Simulation summary

1. Ge3BiGaTe6 (R3m, rhombohedral), (0001) in-plane biaxial strain of +1.2%: rev-vdW-DF2 volume per atom 29 Å³ per atom
2. CsCl-type MgAg: r2SCAN volume per atom 18 Å³ per atom [observed: volume 18.16 Å³/atom (diffraction)]
3. ordered AlP0.5As0.5 (R3m, rhombohedral), (0001) in-plane biaxial strain of -1%: r2SCAN volume per atom 21 Å³ per atom
4. BiSb3SeTe5 (R3m), +2% biaxial strain in the (0001) plane: PBE+D3(BJ) volume per atom 32 Å³ per atom
5. P2Se5 (Fdd2): optB88-vdW volume per atom 29 Å³ per atom [observed: P2Se5 (P21/c): volume 26.97 Å³/atom (295 K, diffraction)]
6. CdZn2Se3 (P3m1): Stillinger-Weber (force field) volume per atom 24 Å³ per atom
7. B1 LiH: PBEsol volume per atom 8 Å³ per atom [observed: volume 8.45 Å³/atom (diffraction)]
8. ordered WS1.5Se0.5 (P3m1, trigonal): PBE+D3(BJ) volume per atom 18 Å³ per atom
9. CuHgO2 (P3m1): PBEsol volume per atom 14 Å³ per atom
10. LaEuP2O8 (I-4m2), -2% biaxial strain in the (110) plane: PET-OMat-S (machine-learned potential) volume per atom 14 Å³ per atom
11. CaH2 (Fm-3m, cubic), P = 16 GPa: PBE+D3(BJ) volume per atom 10 Å³ per atom [observed: CaH2 (Pnma) at ambient pressure: volume 11.98 Å³/atom (diffraction)]
12. hcp Ag (P63/mmc, hexagonal): PBE volume per atom 18 Å³ per atom [observed: volume 17.81 Å³/atom (diffraction)]
13. Pt2Bi (P4/nmm): PBE volume per atom 20 Å³ per atom
14. Si2GeSn (R3m), +1.6% uniaxial strain along [1-100]: GFN1-xTB (tight binding) volume per atom 25 Å³ per atom
15. MoTeO6 (Pmn21): rev-vdW-DF2 volume per atom 12 Å³ per atom
16. ScCu3Al2O6 (C2/m, monoclinic): SevenNet-0+D3(BJ) (machine-learned potential) volume per atom 11 Å³ per atom
17. Cd6Se5Te (R3, rhombohedral): LDA volume per atom 28 Å³ per atom
18. CaMnN2 (P63/mmc, hexagonal), NSP calculation: PBE volume per atom 10 Å³ per atom
19. InAl3P4 (Pm), at 1 GPa: GFN1-xTB (tight binding) volume per atom 22 Å³ per atom
20. GeScSbSe4 (I-4m2, tetragonal): PBEsol volume per atom 24 Å³ per atom
21. ZnTiO3 (Pna21, orthorhombic), (001) in-plane biaxial strain of -1.5%: PET-OMat-S+D3(BJ) (machine-learned potential) volume per atom 10 Å³ per atom
22. Ta2W3C2N3 (Pm, monoclinic): AM05 volume per atom 10 Å³ per atom
23. W (Im-3m): r2SCAN volume per atom 16 Å³ per atom [observed: volume 15.85 Å³/atom (298 K, diffraction)]
24. Ga2PAs (Pm), -1.2% biaxial strain in the (010) plane: LDA volume per atom 20 Å³ per atom
25. ordered Hf0.8Zr0.2N (Immm, orthorhombic): LDA volume per atom 11 Å³ per atom
26. HfAgGa2 (P4/mmm, tetragonal), (001) in-plane biaxial strain of -3%: r2SCAN volume per atom 17 Å³ per atom
27. Hg2AsCl (P3m1): PBE+D3(BJ) volume per atom 31 Å³ per atom
28. ordered Sn0.5Ge0.5Te (R-3m, rhombohedral): PET-OMat-S (machine-learned potential) volume per atom 30 Å³ per atom
29. KH2N (I-4, tetragonal), P = 2 GPa: PBEsol volume per atom 16 Å³ per atom [observed: KH2N (P21/m) at ambient pressure: volume 13.86 Å³/atom (diffraction)]
30. WSi2C3 (P3m1): PBE volume per atom 11 Å³ per atom
31. AlGaCO (R3m, rhombohedral), P = 10 GPa: MACE-MPA-0 (machine-learned potential) volume per atom 11 Å³ per atom
32. RuCu3 (Cmmm, orthorhombic): PBEsol volume per atom 12 Å³ per atom